DFT results

Within MACE-MPA-0 (machine-learned potential), the titanium indium nitride Ti2InN (space group R-3m) (remark: without LO-TO splitting) is found to have an ω_max(Γ) of 487 1/cm.
C15 NbCo2 (space group Fd-3m) was studied in DFT-r2SCAN (remark: without LO-TO splitting), where its ω_max(Γ) equals 359 1/cm.
the hafnium zirconium niobium telluride HfZrNbTe6 (space group P3m1) (ε_biax = -1.6% in the (0001) plane) was studied in rVV10 (remark: without LO-TO splitting), where its ω_max(Γ) equals 229 1/cm.
Within PET-OMat-S (machine-learned potential), Al3CuAuNiZr3 (space group P-6) (remark: without LO-TO splitting) is found to have an ω_max(Γ) of 323 1/cm.
the barium lanthanum ruthenium oxide Ba2LaRuO6 (space group P-1) (at 8 GPa) was studied in DFT-r2SCAN (remark: not the ground state; without LO-TO splitting), where its ω_max(Γ) equals 788 1/cm.
YFe2P2 (space group I4/mmm) was studied in DFT-PBEsol (remark: without LO-TO splitting), where its ω_max(Γ) equals 428 1/cm.
Within MACE-MPA-0 (machine-learned potential), Ru2Ir3Ag intermetallic (space group P4/mmm) (remark: without LO-TO splitting) is found to have an ω_max(Γ) of 195 1/cm.
Within DFT-PBEsol, the vanadium tungsten carbide V2W3C5 (space group Amm2) (remark: without LO-TO splitting) is found to have an ω_max(Γ) of 684 1/cm.
Within DFT (LDA), TiIn3 intermetallic (space group I4/mmm) (remark: without LO-TO splitting) is found to have an ω_max(Γ) of 200 1/cm.
SrMg2In intermetallic (space group F-43m) was studied in DFT (LDA) (remark: without LO-TO splitting), where its ω_max(Γ) equals 204 1/cm.
Ag5Pb (space group R32) was studied in DFT-HSE06 (remark: without LO-TO splitting), where its ω_max(Γ) equals 136 1/cm.
CsAsF6 (space group R-3m) was studied in PET-OMAD-S+D3(BJ) (machine-learned potential) (remark: without LO-TO splitting), where its ω_max(Γ) equals 675 1/cm.
Within rVV10, the strontium thorium bromide SrThBr6 (space group C2/m) (remark: without LO-TO splitting) is found to have an ω_max(Γ) of 184 1/cm.
InGa3As2Bi2 (space group Amm2) was studied in PET-MAD-S 1.6 (machine-learned potential) (remark: without LO-TO splitting), where its ω_max(Γ) equals 223 1/cm.
Within PET-OMAD-S (machine-learned potential), Mo2RhAl intermetallic (space group Pmmm) (remark: without LO-TO splitting) is found to have an ω_max(Γ) of 345 1/cm.
Within DFT-r2SCAN, the platinum silicide PtSi (space group C2/m) (remark: without LO-TO splitting) is found to have an ω_max(Γ) of 358 1/cm.
Within DFT-r2SCAN, the nickel platinum fluoride NiPtF6 (space group R-3) (remark: without LO-TO splitting) is found to have an ω_max(Γ) of 587 1/cm.
Within PET-OMat-S (machine-learned potential), Al3PAs2 (space group I-4m2) (remark: without LO-TO splitting) is found to have an ω_max(Γ) of 418 1/cm.
Na6S2Se (space group I4/mmm) was studied in DFT-PBEsol (remark: without LO-TO splitting), where its ω_max(Γ) equals 257 1/cm.
Pd3Au intermetallic (space group I4/mmm) ((100) in-plane biaxial strain of -2.25%, no out-of-plane cell relaxation) was studied in PET-OMat-S (machine-learned potential) (remark: without LO-TO splitting), where its ω_max(Γ) equals 216 1/cm.
CuNiZn2 (space group P4/mmm) was studied in PET-OMat-S (machine-learned potential) (remark: without LO-TO splitting), where its ω_max(Γ) equals 235 1/cm.
Within DFT-r2SCAN, Zn2Mg2Cs4As3P (space group Fmm2) (remark: without LO-TO splitting) is found to have an ω_max(Γ) of 299 1/cm.
Experiment gives Te (trigonal, P3121) at ambient pressure a highest zone-centre phonon of 140 cm⁻¹ (300 K, Raman scattering). Within DFT-PBEsol, Te (space group P3121) (at 1 GPa) (remark: without LO-TO splitting) is found to have an ω_max(Γ) of 126 1/cm.
Within HSE06+D3(BJ), GaInS2Se (space group Cmc2_1) (-2.25% uniaxial strain parallel to [010]) (remark: without LO-TO splitting) is found to have an ω_max(Γ) of 401 1/cm.